formula & symmetry & system & functional & computed smallest valence-to-conduction band separation at the same k-point [eV] & measured \\
\hline
Li3N & P6/mmm & - & HSE & 2.26 & - \\
AgTe & Pnma & - & r2SCAN+D4 & 0.58 & band gap 0.73 eV (orthorhombic) \\
M'-type yttrium orthotantalate & - & with r2SCAN cell and atomic positions & r2SCANh & 5.87 & YTaO4 (C2/c): band gap 5.0 eV (transmittance) \\
NbSbO4 & Pna21 & - & revPBE+D3 & 2.77 & band gap 3.1 eV (powder, diffuse reflectance) \\
NaV₂O₄ & C2/c & - & r2SCAN0 & 2.24 & - \\
Li2GeO3 & Cmc21 & - & HSEsol & 5.79 & optical gap 6.0 eV \\
monoclinic indium orthotantalate & - & - & HSE06+D3 & 5.63 & - \\
Na₃WO₄Cl & P4/nmm & - & RPBE & 4.69 & - \\
BaZnOS & Cmcm & on the r2SCAN structure & TASK & 3.94 & - \\
magnesite (magnesium carbonate) & R3̄c & - & AM05 & 5.69 & - \\
Tl₄Nb₂S₁₁ & P1̄ & - & r2SCANh & 2.02 & - \\
KTiO(AsO4) & Pna21 & - & HSE & 5.03 & optical gap 3.15 eV (along c, polarized transmission) \\
Ba2ZnWO6 & Fm-3m & on the r2SCAN structure & G0W0 from PBE & 4.69 & - \\
FeTe₂O₅Br & P2₁/c & - & r2SCAN0 & 4.06 & - \\
Li3NiCoMnO6 & C2 & - & HSE & 3.56 & - \\
B3 beryllium telluride & - & - & RPBE & 3.59 & smallest direct gap 4.1 eV (zinc blende, 300 K, optical reflection) \\